First-principles data

1. Cu3 Ni1 Ti2 W2 (space group I4mm, no. 107): LDA (VWN) electronic density of states near the Fermi level (within about 0.2 eV) 1.048 states/eV per atom
2. ordered Ga₀.₆₂₅Al₀.₃₇₅As₀.₅Sb₀.₅ (space group Cm, no. 8): SevenNet-l3i5 (machine-learned potential) formation energy -0.24 eV atom⁻¹
3. RbFeTe2 (space group C2/c), +1.5% biaxial strain in the (100) plane: r²SCAN net spin moment 0.00 μB per atom
4. fluorite-type LaH₂: GGA-PBEsol lowest optical-branch frequency at the BZ center (negative for an imaginary mode) 838.0 cm-1
5. C2 Cr2 V1 (space group Cmcm, no. 63): GGA-PBE average volume per atom 9.2 Å³ per atom; vs experiment: volume = 9.27 Å³/atom (diffraction)
6. Rh (space group Fm-3m): GGA-PBE bulk modulus K 254 GPa; vs experiment: bulk modulus = 270.4 GPa (300 K)
7. pyrite FeS₂: PET-MAD-S 1.6 (machine-learned potential) bulk modulus K 156 GPa; vs experiment: bulk modulus = 147.4 GPa (pyrite)
8. C1 O8 Si3 (space group C2, no. 5): GGA-PBE ⟨dNN⟩ (C site, 4-fold coordination) 1.399 Å
9. Ge1 La1 Mg1 (space group I4₁md, no. 109): GGA-PBE formation energy -0.55 eV atom⁻¹
10. SbB2N3 (space group C2/m): rev-vdW-DF2 ⟨dNN⟩ (Sb site, 3-fold coordination) 2.042 Å
11. ordered In₀.₆Al₀.₄As (space group Cm, no. 8), (001) in-plane biaxial strain of +1.5%, no out-of-plane cell relaxation: GGA-PBEsol calculated Eg 0.26 eV
12. Nb2 Ta1 W3 (space group C2/m, no. 12): PET-OMat-S (machine-learned potential) formation energy -0.05 eV atom⁻¹
13. Ag2 Au3 In3 Pd4 (space group P-3m1, no. 164): r²SCAN a-axis length 4.598 Å, cell parameter along the c axis 11.34 Å, D_calc 12.61 g/cc, average distance from each atom to its closest neighbor 2.770 Å, min. Au–1NN distance 2.771 Å, longest Au–X distance (X = first-shell neighbor) 3.268 Å
14. Ga1 O6 Sc3 (space group R3, no. 146), biaxially strained by -1% in the (0001) plane: r²SCAN calculated Eg 4.92 eV
15. Ba1 Si2 (space group P6/mmm, no. 191), at p = 1.5 GPa: GGA-PBE lowest optical-branch frequency at the BZ center (negative for an imaginary mode) -72.70 cm-1
16. Cd4SSe2Te (space group Pm): r²SCAN a-axis length 7.132 Å, b-axis lattice constant 4.369 Å, cell parameter along the c axis 7.571 Å, D_calc 5.401 g/cc, average distance from each atom to its closest neighbor 2.625 Å, cell angle beta (conventional cell) 90.00 °